Simulation summary

## La<sub>2</sub>NiAl<sub>8</sub> (P4/mmm), +2.25% [001]/[110] shear strain
PBE results
calculated band gap: 0.00 eV

## Sc5Ga2N7 (R-3m)
PBE results
electron effective mass: 0.29 m_e

## La<sub>5</sub>Sn<sub>3</sub> (P6<sub>3</sub>/mcm), (10-10)-plane biaxial strain: +1%
PBEsol results
lattice constant c: 6.879 Å
density: 6.567 g/cm³
mean distance to the nearest neighbour: 3.265 Å
shortest distance from Sn to its first shell of neighbours: 3.218 Å
longest distance from Sn to its first shell of neighbours: 4.030 Å
strain normal to the (10-10) plane: -0.757 %

## SnSi2 (P-3m1)
PBEsol results
density: 4.057 g/cm³
mean distance to the nearest neighbour: 2.451 Å
lattice constant a: 3.989 Å
lattice constant c: 10.39 Å
mean distance from the Sn site to its 4 nearest neighbours: 2.697 Å

## KNaCo<sub>4</sub>Se<sub>4</sub> (C2/m), (001)-plane biaxial strain: -0.75%
PBE results
lattice constant a: 13.33 Å
lattice constant b: 3.835 Å
lattice constant c: 7.743 Å
density: 5.352 g/cm³
mean distance to the nearest neighbour: 2.523 Å
shortest distance from Co to its first shell of neighbours: 2.332 Å

## AlVSe<sub>4</sub> (I-4), (001)-plane biaxial strain: -2.4%
PET-OMAD-S+D3(BJ) (machine-learned potential) results
energy relative to the unstrained cell: 3.547 meV/atom
mean in-plane stress, positive in tension: -1.075 GPa

## Fe<sub>5</sub>B<sub>3</sub>O<sub>9</sub>F (Cm)
r2SCAN results
magnetic moment: 0.22 μB/atom

## TiO<sub>2</sub>-II
LDA results
hole mass (harmonic mean over directions): 1.486 m_e
lab value: TiO2 (anatase, I41/amd): hole mass = 0.8 m_e

## Br2Cl3F3 (Cm)
PET-MAD-S 1.6+D3(BJ) (machine-learned potential) results
lowest optical phonon at the zone centre (negative if imaginary): 22.47 cm⁻¹

## Fe<sub>3</sub>CoB<sub>2</sub> (Fmm2), (010)-plane biaxial strain: -0.8%
LDA results
lattice constant a: 4.056 Å
lattice constant b: 6.961 Å
lattice constant c: 6.945 Å
density: 8.405 g/cm³
mean distance to the nearest neighbour: 2.076 Å
shortest distance from B to its first shell of neighbours: 2.028 Å

## AgNiF<sub>4</sub> (P2<sub>1</sub>/c)
PBE+U results
volume: 13.2 Å³/atom

## LiMnS<sub>2</sub> (C2/m)
LDA results
remark: not the ground state
density of states within about 0.4 eV of the Fermi level: 0.613 states/eV per atom
largest spin moment on one atom: 2.342 μB

## CsRbSnBr2Cl4 (I-4m2)
GLLB-SC results
electron effective mass: 0.67 m_e

## HfVS<sub>4</sub>, 2D sheet, +1% in-plane biaxial strain
MS2 results
magnetic moment: 0.17 μB/atom

## orthorhombic LaTaO<sub>4</sub>
PBEsol results
formation energy: -3.31 eV/atom

## ZrTiNi2Si4 (Pm)
LDA results
formation energy: -0.67 eV/atom

## AsPSeTe2 (R3m)
r2SCAN+rVV10 results
formation energy: 0.05 eV/atom

## ZrS2, sheet, on the lattice of SnS2
CHGNet 0.3.0 (machine-learned potential) results
remark: without LO-TO splitting
highest zone-center phonon: 301 cm-1

## YTaO4 (Pmma)
HSE06 results
remark: doubtful: it includes the strain energy of another functional's geometry
energy relative to the Pmn21 order: 174.7 meV/atom

## Lu<sub>2</sub>S<sub>2</sub>Se (P-3m1)
PET-OMat-S+D3(BJ) (machine-learned potential) results
volume: 29.9 Å³/atom

## Ga5P3As2 (R3m), +1.2% biaxial strain in the (0001) plane
PBE results
strain normal to the (0001) plane: -0.481 %

## WMo<sub>2</sub>VS<sub>8</sub> (Pmm2)
GFN1-xTB (tight binding) results
density of states within about 0.4 eV of the Fermi level: 0.439 states/eV per atom

## GeSnS<sub>2</sub>Se<sub>2</sub>, 2D sheet, +2.4% in-plane biaxial strain
PBEsol results
lowest optical phonon at the zone centre (negative if imaginary): 74.76 cm⁻¹

## Sc<sub>5</sub>InN<sub>6</sub> (P4/mmm)
PBEsol results
remark: without LO-TO splitting
highest zone-center phonon: 621 cm-1

## BaHfInGe<sub>2</sub> (Cmmm)
PET-OMAD-S (machine-learned potential) results
remark: without LO-TO splitting
highest zone-center phonon: 239 cm-1

## SnSi<sub>5</sub>C<sub>6</sub> (R3), uniaxial strain ∥ [1-100]: -0.75%
GFN1-xTB (tight binding) results
calculated smallest direct gap: 2.912 eV

## TaNbO<sub>5</sub> (Pmc2<sub>1</sub>)
PBE results
volume: 17.9 Å³/atom

## PbHgZnTe<sub>3</sub> (P3m1)
PET-OMAD-S (machine-learned potential) results
volume: 35.3 Å³/atom

## Fe2CoNi (P-6m2)
PBE results
density of states within about 0.2 eV of the Fermi level: 1.398 states/eV per atom
mean Fermi velocity: 2.212 10⁵ m/s
spin polarisation near the Fermi level: -7.34 %
largest spin moment on one atom: 2.082 μB

## rhombohedral BaTiO<sub>3</sub>, (0001)-plane biaxial strain: +3%
PET-OMAD-S (machine-learned potential) results
energy relative to the unstrained cell: 20.09 meV/atom
mean in-plane stress, positive in tension: 7.796 GPa

## Zr<sub>2</sub>WVO<sub>8</sub> (Cmmm)
r2SCAN+rVV10 results
magnetic moment: 0.25 μB/atom

## CsCl-type ZrRu
PBE results
formation energy: -0.64 eV/atom
lab value: formation enthalpy = -137 kJ/mol, or -0.712 eV/atom (calorimetry)